Calculated properties

Bi2 Li1 Na1 Se4 [P2/m]
functional: DFT-PBEsol
average volume per atom: 25.0 Å³ per atom

stannite Cu2CdSnSe4 [I-42m]
functional: DFT-PBEsol
average volume per atom: 24.1 Å³ per atom
expt.: volume = 24.26 Å³/atom (diffraction)

Hf1 N6 Zr5 [P-62m]
functional: r2SCAN+D3(BJ)
average volume per atom: 13.0 Å³ per atom

PtIr2Ge4 [R-3m]
functional: DFT-HSE06
average volume per atom: 16.8 Å³ per atom

Ca3 O4 Pb1 [Pm-3m]
functional: DFT-HSE06
average volume per atom: 15.0 Å³ per atom

AgAlSe2 [Amm2]
functional: DFT-r2SCAN
average volume per atom: 25.0 Å³ per atom
expt.: AgAlSe2 (I-42d): volume = 23.83 Å³/atom (diffraction)

C8H6N2O2S4 [P-1], at 6 GPa
functional: HSE06+D3
average volume per atom: 9.9 Å³ per atom
expt.: C8H6N2O2S4 (P-1) at ambient pressure: volume = 12.81 Å³/atom (298 K, diffraction)

C6H16Cu2N2O12 [P-1]
functional: r2SCAN+rVV10
average volume per atom: 8.7 Å³ per atom
expt.: volume = 9.22 Å³/atom (293 K, diffraction)

Co2 Ni1 Zr2 [Immm], (001) plane strained biaxially by -0.8%
functional: MACE-MPA-0 (machine-learned potential)
average volume per atom: 15.2 Å³ per atom

Gd1 Mn1 Si1 [P4/nmm], (100) plane strained biaxially by +1%
functional: DFT-PBEsol
average volume per atom: 18.1 Å³ per atom

Cd2 Cs1 Na1 P2 [P4mm]
functional: DFT-PBEsol
average volume per atom: 26.9 Å³ per atom

TiRuBr6 [P-31m], -0.5% biaxial strain in the (0001) plane
functional: rev-vdW-DF2
average volume per atom: 26.8 Å³ per atom

Mo3 S4 Se2 [Cm]
functional: HSE06+D3
average volume per atom: 18.5 Å³ per atom

C8H8Fe2N8O4S2 [P-1], external pressure of 0.5 GPa
functional: PET-OMat-S+D3(BJ) (machine-learned potential)
average volume per atom: 12.2 Å³ per atom
expt.: C8H8Fe2N8O4S2 (P-1) at ambient pressure: volume = 12.20 Å³/atom (183 K, diffraction)

Bi2S3 [P21/m]
functional: DFT-r2SCAN
average volume per atom: 29.3 Å³ per atom
expt.: Bi2S3 (Pnma): volume = 25.36 Å³/atom (diffraction)

Cu1 Ga4 Mn1 Se8 [R3m]
functional: DFT-r2SCAN
average volume per atom: 21.6 Å³ per atom

SrPdCl6 [R-3m]
functional: DFT-PBEsol
average volume per atom: 26.7 Å³ per atom

Cs3 Fr1 H4 O4 [P1], 45% unlike-species pairs, P1 ordering
functional: DFT-PBEsol
average volume per atom: 17.8 Å³ per atom

Au2 Ni1 [Cmmm], Amm2 atomic arrangement
functional: SCAN
average volume per atom: 14.8 Å³ per atom

Al4 As5 B2 Sb1 [P3m1]
functional: SevenNet-0 (machine-learned potential)
average volume per atom: 20.9 Å³ per atom

C17H15NO4 [P1], external pressure of 1.5 GPa
functional: HSE06+D3
average volume per atom: 8.6 Å³ per atom
expt.: C17H15NO4 (P1) at ambient pressure: volume = 10.02 Å³/atom (293 K, diffraction)

Cr3 Mo3 Si2 [R-3]
functional: OFR2
average volume per atom: 12.8 Å³ per atom

Pb3 Se2 Te2 Zn1 [Pmm2]
functional: PET-OMAD-S (machine-learned potential)
average volume per atom: 29.8 Å³ per atom

In4N2PAs [P3m1]
functional: DFT-r2SCAN
average volume per atom: 20.9 Å³ per atom

IrSb [P63mc]
functional: DFT (LDA)
average volume per atom: 23.6 Å³ per atom

Ca1 Fe1 Ni1 Si2 [I-4m2], (001) plane strained biaxially by -1%
functional: DFT-PBEsol
average volume per atom: 14.5 Å³ per atom

GeC [P63/mmc], -1.2% uniaxial strain along [0001]
functional: r2SCAN+rVV10
average volume per atom: 15.9 Å³ per atom

AsTe [Fm-3m], -0.5% uniaxial strain along [001]
functional: PBEsol+SOC
average volume per atom: 25.0 Å³ per atom

Cr1 Mn2 Si1 [I4/mmm]
functional: DFT (LDA)
remark: doubtful
average volume per atom: 10.6 Å³ per atom

Nb5 Pd1 Ta1 Ti1 [Immm], uniaxially strained by +2.4% along [100]
functional: PET-MAD-S 1.6 (machine-learned potential)
average volume per atom: 17.5 Å³ per atom

SnPt3Te8 [P2/m], -4.5% biaxial strain in the (010) plane
functional: DFT-PBEsol
remark: doubtful: it relaxed to a cell whose proportions differ from the given one's by over 8%
average volume per atom: 24.2 Å³ per atom

Pb2BiI [R-3m]
functional: DFT (LDA)
average volume per atom: 34.5 Å³ per atom